Calculated properties

formula	space group	case	method	remark	result	measured
ordered Na$_{0.75}$Li$_{0.25}$CuO	Imm2, No. 44	-	GGA-PBEsol	-	E$_{f}$ -1.00 eV/atom	-
ordered GaTe$_{0.5}$Se$_{0.5}$	R3m, No. 160	-	HSE	-	calculated direct band gap 0.963 eV	GaTe0.5Se0.5 (alloy, monoclinic, C2/m): band gap 1.8 eV (nanostructure, photoluminescence)
ordered Mg$_{5}$Al$_{1.5}$In$_{0.5}$	Cm, No. 8	-	PET-MAD-S 1.6 (machine-learned potential)	-	Debye temperature from elastic constants 379.1 K	-
wurtzite AlP(11$\bar{2}$0) surface	P6$_{3}$mc, No. 186	13.5 Å film	HSE06@PBE	-	CBM depth below vacuum 3.71 eV	-
MoVS$_{2}$Te$_{2}$	P3m1, No. 156	neutral Mo$_{\mathrm{V}}$ defect, 24-atom cell	DFT-LDA	-	total spin moment per cell 1.579 μB; highest spin magnetic moment among all atomic sites 0.530 μB	-
Ta$_{4}$WC$_{5}$	Immm, No. 71	-	GGA-PBEsol	-	calculated bandgap 0.00 eV	-
Ta2V3Mn	R-3m	neutral Mn-on-Ta antisite, 24-atom cell	GGA-PBEsol	-	DOS within ~0.4 eV of E$_{F}$ 0.739 states/eV per atom; electron spin polarization in an energy window around E$_{F}$ 16.81 %; total spin moment per cell 1.992 μB; highest spin magnetic moment among all atomic sites 2.484 μB	-
HfWO$_{4}$(100) surface	P2$_{1}$, No. 4	9.8 Å film	rSCAN	-	CBM depth below vacuum 4.36 eV	-
Ge$_{3}$STe$_{2}$(010) surface	Cm, No. 8	6.1 Å film	HSE06@PBE	-	calculated direct band gap 1.014 eV	-
TlPbI3	Cmcm	(110) surface, 13.1 Å film	r²SCAN	-	calculated bandgap 2.69 eV	bulk TlPbI3 (Cmcm): band gap 2.25 eV (single crystal)
ordered MgSi$_{0.5}$Ge$_{0.5}$O$_{3}$	Cm, No. 8	-	TPSS	doubtful: it includes the strain energy of another functional's geometry	E$_{f}$ -2.49 eV/atom	-
rock salt HfC(110) surface	-	9.8 Å film	PET-OMat-S (machine-learned potential)	-	γ$_{surf}$ 3.32 J m⁻²	HfC (phase not stated): mean surface energy 1.825 J/m² (1773 K, multiphase equilibrium)
Ti2HfCN2	P-3m1	Mo substituting for Ti, 1 in 8	GGA-PBE	-	DOS within ~0.4 eV of E$_{F}$ 0.299 states/eV per atom	-
ScCu$_{3}$	I4/mmm, No. 139	-	PET-OMat-S (machine-learned potential)	-	average volume per atom 14.3 A^3/atom	-
PtSSe	P$\bar{3}$m1, No. 164	2D slab, 1 layer	PBE+D3(BJ)	-	E$_{f}$ -0.26 eV/atom	-
ordered NbAs$_{0.5}$P$_{0.5}$(010) surface	Imm2, No. 44	3.4 Å film	optB88-vdW	doubtful: it includes the strain energy of another functional's geometry	γ$_{surf}$ 1.96 J m⁻²	-
ordered Sc$_{0.5}$In$_{0.5}$N(11$\bar{2}$0) surface	P3m1, No. 156	5.3 Å film	GGA-PBEsol	-	average nearest-neighbor distance ⟨d$_{NN}$⟩ 2.049 Å; slab thickness between the outermost nuclei 3.584 Å; minimum nearest-neighbour distance 2.002 Å	-
AlIn$_{2}$Ga$_{3}$Sb$_{6}$	P31m, No. 157	-	r²SCAN	-	E$_{f}$ -0.22 eV/atom	-
ordered Mg$_{0.5}$Zn$_{0.5}$O	P4/mmm, No. 123	-	LDA (VWN)	-	calculated bandgap 1.63 eV	Mg0.5Zn0.5O (alloy): band gap 4.5 eV (film)
Y2Te2Se	-	Sb substituting for Te in a sheet, 1 in 14	HSE03	doubtful	valence band maximum below the vacuum level 5.71 eV	-
RhPt(10$\bar{1}$0) surface	R$\bar{3}$m, No. 166	4.7 Å film	GGA-PBE	-	work function φ 5.28 eV	-
MgCdTe2	I-42d	-	GGA-PBEsol	-	average volume per atom 33.8 A^3/atom	-
TiNbCN	P4/mmm, No. 123	neutral V$_{\mathrm{N}}$ defect, 32-atom cell, from the pure elements	MACE-MPA-0 (machine-learned potential)	-	E$_{f}$ 2.28 eV	-
stishovite (SiO$_{2}$)	-	neutral V$_{\mathrm{Si}}$ defect, 24-atom cell	r²SCAN	doubtful: the moment doesn't fit the electron count, so bands are partly filled on this k-mesh	total spin moment per cell 3.875 μB; highest spin magnetic moment among all atomic sites 0.518 μB	-
ordered Ta$_{0.25}$Nb$_{0.75}$P	C2, No. 5	-	DFT-LDA	-	average volume per atom 15.3 A^3/atom	-
InAlO$_{3}$	C2/m, No. 12	-	HSE06@PBE	-	calculated bandgap 4.01 eV	-
GaAl$_{2}$As$_{3}$(010) surface	Imm2, No. 44	12.1 Å film	HSE06@PBE	-	calculated direct band gap 2.269 eV	-
Co$_{3}$NiAg$_{4}$Cu$_{8}$	P3m1, No. 156	-	DFT-LDA	-	DOS within ~0.4 eV of E$_{F}$ 0.779 states/eV per atom; electron spin polarization in an energy window around E$_{F}$ -50.08 %; highest spin magnetic moment among all atomic sites 1.574 μB	-
Te$_{5}$Se(100) surface	C2, No. 5	17.6 Å film	GGA-PBEsol	-	average nearest-neighbor distance ⟨d$_{NN}$⟩ 2.762 Å; slab thickness between the outermost nuclei 16.35 Å; minimum nearest-neighbour distance 2.625 Å	-
ordered Mg$_{0.2}$Hg$_{0.6}$Zn$_{0.2}$Te	Imm2, No. 44	neutral V$_{\mathrm{Hg}}$ defect (site 1 of 3), 30-atom cell	GGA-PBE	doubtful: the moment doesn't fit the electron count, so bands are partly filled on this k-mesh	total spin moment per cell 0.580 μB; highest spin magnetic moment among all atomic sites 0.121 μB	-
ordered AlP$_{0.2}$As$_{0.6}$Sb$_{0.2}$	R3m, No. 160	-	HSE06+D3(BJ)-ATM	-	calculated width of the largest electronic gap close to E$_{F}$ 1.190 eV; calculated energy gap between occupied and unoccupied states 1.190 eV	-
Si2CGe	P3m1	(11-20) surface, 3.4 Å film	GGA-PBE	-	CBM depth below vacuum 4.34 eV	-